1. Ge5S2Se3 [C2/m], at 1 GPa: MACE-MPA-0 (machine-learned potential) volume 21 Å³/atom
2. hexagonal FeCu₃Cd₁₀ [P6₃/mmc, #194]: GGA-PBE volume 19 Å³/atom
3. monoclinic GaAl₂BAs₄ [Cm, #8], 2 GPa: GFN1-xTB (tight binding) (remark: doubtful: it relaxed to a cell whose proportions differ from the given one's by over 8%) volume 18 Å³/atom
4. cubic Ag₂SiF₆ [Fm-3m, #225]: SevenNet-0 (machine-learned potential) volume 14 Å³/atom
5. hexagonal SnO₂ [P6₄22, #181]: rigid-ion Morse (force field) volume 24 Å³/atom; vs experiment: SnO2 (P42/mnm): volume 11.92 Å³/atom (diffraction)
6. orthorhombic ordered Sn₀.₃₇₅Ge₀.₃₇₅Si₀.₂₅ [Pmm2, #25], +2% uniaxial deformation along [010]: PET-OMAD-S (machine-learned potential) volume 26 Å³/atom
7. monoclinic K₂Li₄Mn₂O₅ [P2₁/c, #14]: PBE+U volume 15 Å³/atom
8. cubic Er₆Ni₇Al₁₆ [Fm-3m, #225]: GGA-PBE volume 16 Å³/atom
9. stannite Cu₂HgGeS₄, +1.5% uniaxial deformation along [110]: r²SCAN volume 20 Å³/atom; vs experiment: unstrained Cu2HgGeS4 (I-42m): volume 19.84 Å³/atom (diffraction)
10. MgCdPb2O4 [Pm]: WC volume 18 Å³/atom
11. trigonal CaMn₂As₂ [P-3m1, #164], (0001) in-plane biaxial strain of -1%: GGA-PBE volume 21 Å³/atom
12. hexagonal ordered FeTe₀.₅Se₀.₅ [P-6m2, #187], 3 GPa: CHGNet 0.3.0 (machine-learned potential) volume 20 Å³/atom
13. rhombohedral Li₄Fe₃NiO₈ [R-3m, #166], (0001) in-plane biaxial strain of -1.2%: GGA-PBEsol volume 8 Å³/atom
14. rhombohedral Al₂CS [R3m, #160], -0.5% uniaxial deformation along [1-100]: GGA-PBEsol volume 15 Å³/atom
15. monoclinic Ga₄P₂AsSb [Cm, #8]: r²SCAN volume 23 Å³/atom
16. hexagonal AsNbSe₂Te₂ [P-6m2, #187]: PBE+D3(BJ) volume 24 Å³/atom
17. trigonal InBAlN₃ [P3m1, #156]: GGA-PBEsol volume 10 Å³/atom
18. trigonal Co₇Pd₃ [P3m1, #156], +0.5% uniaxial deformation along [1-100]: PET-OMat-S (machine-learned potential) volume 12 Å³/atom
19. tetragonal LiBiO₂ [P4mm, #99]: vdW-DF2 volume 16 Å³/atom; vs experiment: LiBiO2 (Ibam): volume 14.51 Å³/atom (diffraction)
20. hexagonal LaCrGe₃ [P6₃/mmc, #194], (10-10) in-plane biaxial strain of +3%: GGA-PBEsol volume 19 Å³/atom; vs experiment: unstrained LaCrGe3 (P63/mmc): volume 19.20 Å³/atom (295 K, diffraction)
21. rhombohedral ScGaAl₂O₆ [R3, #146], (0001) in-plane biaxial strain of +3%: GGA-PBEsol volume 10 Å³/atom
22. diamond-cubic Ge: r²SCAN volume 23 Å³/atom; vs experiment: volume 22.64 Å³/atom (298 K, diffraction)
23. rhombohedral LiAgCl₂ [R-3m, #166], -2% uniaxial deformation along [0001]: GGA-PBEsol volume 18 Å³/atom
24. tetragonal Sn₅MgO₆ [P4mm, #99], (001) in-plane biaxial strain of -0.8%: LDA volume 17 Å³/atom